Calculated properties

According to r2SCAN+D3(BJ), a 2D slab of S$_8$VZr$_3$ (R$\bar{3}$m) (2 ML) has a cleavage energy E$_{cl}$ of 0.3 J/m^2.
At the DFT (r2SCAN) level, Zn4N2HF (F222, No. 22) shows a mixing energy relative to Zn$_2$NF and Zn$_2$NH in the I41/amd structure of 10.15 meV/atom.
At the DFT (r2SCAN) level, a neutral vacant Ni site (VNi) in NiP$_2$Si (P$\bar{4}$m2) (supercell size: 32 atoms) shows an electronic density of states near the Fermi level (within about 0.4 eV) of 0.400 states/eV per atom.
At the MS-PBEl level, a neutral S antisite on the Pb site (SPb) (site 1 of 6) in Pb$_6$S$_3$Se$_4$Sn (P1) (supercell size: 28 atoms) shows a calculated max. energy gap near E$_F$ of 0.240 eV and a calculated energy gap between occupied and unoccupied states of 0.240 eV.
At the hybrid DFT (HSE06) level, Ag replacing Bi (AgBi) (site 1 of 2) in rhombohedral BaBiO$_3$ (R$\bar{3}$) (dopant: Ag, 12.5%) shows a calculated max. energy gap near E$_F$ of 0.428 eV and a calculated energy gap between occupied and unoccupied states of 0.000 eV.
At the HISS level, a neutral O vacancy in ScMnAsO (P4/nmm) (32-atom cell) shows a maximum site-projected spin moment of 4.373 μ_B.
At the DFT (r2SCAN) level, a neutral vacant Ge site (VGe) in Au$_2$EuGe$_2$ (I4/mmm) (pure-element reservoirs, 25-atom supercell) (remark: doubtful: it includes the strain energy of another functional's geometry) shows an E$_f$ of 0.8 eV.
At the r2SCAN0 level, La$_2$MoO$_6$ (I4$_1$/acd) shows a calculated max. energy gap near E$_F$ of 5.201 eV and a calculated energy gap between occupied and unoccupied states of 5.201 eV. Experimentally, it has an optical gap of 3.65 eV (at an unstated temperature, by reflection spectroscopy, on a powder).